## Ca2CuO3 (Immm, No. 71)
optB86b-vdW results
volume: 12.4 Å³/atom
lab value: volume 12.56 Å³/atom (diffraction)

## 2H-MoSe2 (P63/mmc)
HSE06+D3 results
lattice constant a: 3.231 Å
lattice constant c: 12.493 Å
lab value: a = 3.287, c = 12.925 Å (drysdallite)

## monoclinic GeP (C2/m)
B3LYP results
remark: it relaxed far from the starting structure
volume: 37.1 Å³/atom
lab value: volume 20.75 Å³/atom (90 K, diffraction)

## Fe2Mo3O8 (P6_3mc, No. 186), based on the r²SCAN + U crystal structure
B3LYP results
calculated band gap: 2.24 eV
lab value: band gap 1.0 eV (polar hexagonal A2Mo3O8 (kamiokite type), single crystal, optical transmittance)

## brucite (Mg(OH)2)
MS2 results
elastic constant C33: 58.4 GPa
elastic constant C44: 26.7 GPa
elastic constant C66: 60.4 GPa
lab value: C33 46.3 GPa (brucite, trigonal, single crystal, 300 K, Brillouin scattering), C44 21.7 GPa (brucite, trigonal, single crystal, 300 K, Brillouin scattering)

## zinc-blende InAs (F-43m)
r²SCAN+D3 results
bulk modulus: 60 GPa
lab value: bulk modulus 58 GPa (cubic)

## orthorhombic CuGeO3
r²SCANh results
calculated band gap: 3.35 eV
lab value: optical gap 3.5 eV (roughly, at an unstated temperature, from the absorption edge)

## LaFe4Sb12 (Im-3, No. 204)
HSE06 hybrid DFT results
volume: 23.3 Å³/atom

## orthorhombic LaFeO3
r2SCAN meta-GGA results
formation energy: -2.80 eV/atom
lab value: formation enthalpy -1374 kJ/mol (298 K)

## anti-CdCl2-type Y2C
BLYP results
volume: 23.7 Å³/atom
lab value: volume 22.71 Å³/atom (diffraction)

## antifluorite Mg2Ge (Fm-3m)
HSE06+D3 results
lattice constant a: 6.267 Å
lab value: a = 6.378 Å

## defect chalcopyrite ZnGa2Se4, r2SCAN-optimized structure
HSE06 with spin-orbit coupling results
calculated least direct gap: 2.37 eV
lab value: band gap 2.2 eV (defect chalcopyrite, 298 K, approximate)

## double perovskite Cs2TlAgBr6, r2SCAN+rVV10 optimized structure
TASK results
calculated band gap: 0.00 eV
lab value: band gap 0.95 eV (double perovskite, direct, parity-forbidden transition)

## chalcopyrite AgGaSe2
vdW-DF3-opt2 results
calculated least direct gap: 0.12 eV
lab value: band gap 1.7 eV (optical absorption edge)

## BaIn2O4 (P2_1/c, No. 14)
vdW-DF3-opt2 results
formation energy: -2.07 eV/atom

## spinel MnFe2O4 (Fd-3m)
HSE06+D3 results
remark: D3 may have made this false
lattice constant a: 8.456 Å
lab value: a = 8.507 Å (partly inverse spinel, inversion parameter 0.10)